First-principles data

cubic NbO (niobium monoxide) (Pm$\bar{3}$m, #221); r2SCAN; V/N 12.5 A^3/atom [measured: volume 12.44 Å³/atom (diffraction)]